DFT results

We ran MS-PBEl on FeC₄O₄ (space group Ibam, #72) (uniaxial strain ∥ [100]: +1%) and found that its hole effective mass (harmonic mean over directions) is 3.411 m0.
When TiO₂ (space group P6₃/mmc, #194) is calculated with HSE06+BSE, the 50th-percentile optical transition energy is 4.823 eV.
When B2 HfIr (space group Pm-3m) is calculated with r²SCAN+SOC, the DOS within ~0.2 eV of E_F is 0.838 states/eV per atom.
As measured, InNaS2 (R-3m) has a volume of 20.76 Å³/atom (diffraction). When InNaS₂ (space group I4̄2d, #122) is calculated with DFT-r2SCAN, the average volume per atom is 26.4 Å3/atom.
We ran evGW@r²SCAN on SnLi₈SiO₈ (space group Amm2, #38) and found that its computed smallest valence-to-conduction band gap at the same k-point is 7.263 eV.
We ran DFT-r2SCAN on GeSi₄C₂ (space group R3m, #160) and found that its DOS within ~0.4 eV of E_F is 0.157 states/eV per atom.
We ran DFT (LDA) on Pt₅IrWTa (space group Amm2, #38) (in the unit cell of TaWIrCo₅) and found that its computed electronic band gap is 0.00 eV.
When MnEr₂BaO₅ (space group Immm, #71) is calculated with PBEsol+DMFT, the maximum long-time d-shell magnetic moment in the paramagnetic phase is 4.679 μ_B and the maximum equal-time d-shell moment is 4.713 μ_B.
When TiHfP (space group P6̄2m, #189) (uniaxial ε_[112̄0] = +1%, ε_⊥ = 0) is calculated with DFT-r2SCAN, the DOS within ~0.2 eV of E_F is 0.870 states/eV per atom, the strain energy per atom is 1.367 meV per atom and the uniaxial stress σ (positive in tension) is 2.864 GPa.
When Sn₂BaO₃ (space group C2/c, #15) (external pressure of 2 GPa) is calculated with DFT-HSE06, the a-axis lattice constant is 5.618 Å, the b is 10.72 Å, the c lattice constant is 8.014 Å, the crystallographic density D_x is 5.822 g cm⁻³, the average distance from each atom to its closest neighbor is 2.149 Å and the d_min(Sn–first shell) is 2.045 Å.
We ran PET-OMat-S (machine-learned potential) on HfIn₅N₆ (space group C2/m, #12) and found that its lowest zone-center optical phonon frequency (negative if imaginary) is 69.28 cm-1.
When Ni₂ZnLu₂ (space group Immm, #71) (uniaxial strain ∥ [100]: -4.5%) is calculated with PBEsol+DMFT, the maximum long-time d-shell magnetic moment in the paramagnetic phase is 0.038 μ_B, the maximum equal-time d-shell moment is 0.990 μ_B and the quasiparticle mass enhancement is 1.118.
When Ta2CrGe3C6 (space group P3m1) (on the lattice of Ta2TiGe3C6) is calculated with DFT (LDA), the magnetization M is 0.15 μB per atom.
We ran DFT-r2SCAN on Pt₃Pd₃Si₈ (space group P2/m, #10) and found that its DOS within ~0.4 eV of E_F is 0.314 states/eV per atom.
We ran DFT-PBEsol on Cu₇Au (space group Fm3̄m, #225) and found that its Poisson's ratio (Voigt–Reuss–Hill average) is 0.344, its longitudinal wave velocity of the polycrystalline aggregate is 4.734 km/s, its polycrystalline shear wave velocity is 2.307 km/s and its θ_D from elastic constants is 335.4 K.
When ZnCd₂Ge₂O₇ (space group P4̄2₁m, #113) is calculated with MS2, the computed electronic band gap is 1.40 eV.
We ran DFT-r2SCAN on Co6BSn2 (space group P-62m) (remark: doubtful) and found that its E_f is 0.14 eV/atom.
When PtCaO₃ (space group Cmcm, #63) (+0.75% shear, axes [100] and [010]) is calculated with DFT-r2SCAN (remark: doubtful), the hole effective mass (harmonic mean over directions) is 1.998 m0.
When pyrochlore Pt₂Lu₂O₇ is calculated with mBJ, the electron effective mass is 1.30 m0.
When ZrPt₆Pd₂ (space group Imm2, #44) is calculated with TASK, the computed electronic band gap is 0.00 eV.
Experiment gives Ta2SrO6 (Pnma) a band gap of 4.4 eV (powder, diffuse-reflection absorption spectroscopy). We ran PBE0 on Ta₂SrO₆ (space group C2/m, #12) and found that its computed electronic band gap is 6.51 eV.
When AlPtMnNb (space group F4̄3m, #216) is calculated with DFT-HSE06, the average volume per atom is 15.9 Å3/atom.
We ran DFT-r2SCAN on Ni₁₃Pd₂ (space group P1̄, #2) and found that its magnetization M is 0.71 μB per atom.
We ran DFT-HSE06 on Ba2Pb4HfO8 (space group I4/mmm) and found that its a-axis lattice constant is 7.349 Å, its c lattice constant is 10.46 Å, its crystallographic density D_x is 8.289 g cm⁻³, its average distance from each atom to its closest neighbor is 2.375 Å, its d_min(O–first shell) is 2.104 Å and its maximum first-shell O–neighbour separation r_max is 2.615 Å.